Simulation summary

ThFeAsN (P4/nmm) (at 600 K) was studied in r²SCAN, where its cubic forces at classical thermal displacements percent of harmonic equals 21, its four phonon percent of heat carrying phonons scattering equals 20 and its tunnelling percent of conductivity equals 2.

Cr2S2IBr (Pmm2) (at 300 K) was studied in r²SCAN+rVV10, where its frequency below which heat is carried (50%) equals 71 cm-1 and its frequency below which heat is carried (90%) equals 198 cm-1.

monoclinic PrSO5H (P21/c, #14) (at a temperature of 300 K) was studied in r²SCAN, where its lattice thermal conductivity (a) equals 2.7 W/(m K), its lattice thermal conductivity (b) equals 2.0 W/(m K) and its lattice thermal conductivity (c) equals 2.2 W/(m K).

Within r²SCAN, monoclinic ordered CuAlTe1.5Se0.5 (C2, #5) (remark: signs depend on the cell's orientation) is found to have a second-harmonic coefficient (d23) of 19.3 pm/V, a second-harmonic coefficient (d14) of 18.0 pm/V, a second-harmonic coefficient (d16) of -12.3 pm/V and a second-harmonic coefficient (d22) of 8.71 pm/V.

Within HSE06 + SOC, positive charge carriers (holes) in monoclinic LaAs2P (Pm, #6) is found to have a highest power factor over relaxation time (300 K) of 18 ×10¹⁰ W/(m K² s), a highest power factor over relaxation time (600 K) of 51 ×10¹⁰ W/(m K² s) and a highest power factor over relaxation time (900 K) of 79 ×10¹⁰ W/(m K² s).

Within r²SCAN+rVV10 and r²SCAN, tetragonal In2CdSiAs4 (I-42m, #121) is found to have an elastic constant (C11) of 94.9 GPa, an elastic constant (C12) of 49.6 GPa, an elastic constant (C13) of 52.6 GPa, an elastic constant (C33) of 86.5 GPa, an elastic constant (C44) of 42.5 GPa and an elastic constant (C66) of 39.9 GPa.

Within r²SCAN, orthorhombic Hg3Na2S4 (Pbca, #61) (remark: has imaginary modes; without LO-TO splitting) is found to have a top optical phonon of 351 cm-1.

K2Li3FeO4 (P21/c) (at 300 K) was studied in r²SCAN+U, where its lattice thermal conductivity (a) equals 2.2 W/(m K), its lattice thermal conductivity (b) equals 1.9 W/(m K) and its lattice thermal conductivity (c) equals 1.9 W/(m K).

Within r²SCAN + SOC, electrons in the conduction band of rhombohedral AlLiK2H6 (R-3m, #166) is found to have a Seebeck coefficient at 600 K (doping 1e+18 per cm³) of -483 μV/K, a Seebeck coefficient at 600 K (doping 1e+19 per cm³) of -288 μV/K and a Seebeck coefficient at 600 K (doping 1e+20 per cm³) of -117 μV/K.

As measured, LiTiO(PO4) (Pnma) has a volume of 10.67 Å³/atom (diffraction). orthorhombic lithium titanium oxyphosphate (Pnma, #62) was studied in r²SCAN, where its volume equals 10.7 Å³/atom.

Within r²SCAN + SOC, electrons in the conduction band of monoclinic V2SrO2F8 (C2/m, #12) (remark: The electrons are so heavy that they may hop rather than move in bands, which the calculation assumes) is found to have a Seebeck coefficient at 300 K (doping 1e+18 per cm³) of -793 μV/K, a Seebeck coefficient at 300 K (doping 1e+19 per cm³) of -595 μV/K, a Seebeck coefficient at 300 K (doping 1e+20 per cm³) of -397 μV/K and a Seebeck coefficient at 300 K (doping 1e+21 per cm³) of -204 μV/K.

Within r²SCAN, orthorhombic VBa2N3 (Cmce, #64) (at a temperature of 600 K) is found to have a median speed (heat carriers along the best direction) of 2.3 km/s and a median lifetime (heat carriers along the best direction) of 0.48 ps.

monoclinic scandium orthoniobate (C2/m, #12) (at a temperature of 300 K) was studied in r²SCAN, where its cubic forces at classical thermal displacements percent of harmonic equals 14, its four phonon percent of heat carrying phonons scattering equals 8 and its tunnelling percent of conductivity equals 5.

In the lab, Ca3Cr2Si3O12 (Ia-3d) shows a refractive index of 1.865 (garnet, at 589 nm, pure synthetic end member). Within r²SCAN+U and HSE06, Ca3Cr2Si3O12 (Ia-3d) is found to have an electronic permittivity of 3.38, an ionic permittivity of 5.40, a refractive index of 1.84, a birefringence of 0.000, a reflectance below the gap of 0.087 and an electronic polarisability of 22.9 Å³ per formula unit.

Within r²SCAN + SOC, orthorhombic MgCaSrP2 (Cmc21, #36) is found to have a undoped Seebeck coefficient (a, 900 K) of -700 μV/K, a undoped Seebeck coefficient (b, 900 K) of -297 μV/K and a undoped Seebeck coefficient (c, 900 K) of 330 μV/K.

Within r²SCAN+U, tetragonal VCrAsO6 (P42nm, #102) is found to have a rms displacement along one axis at 0 K (Cr) of 0.034 Å, a rms displacement along one axis at 0 K (V) of 0.036 Å, a rms displacement along one axis at 0 K (As) of 0.031 Å and a rms displacement along one axis at 0 K (O) of 0.050 Å.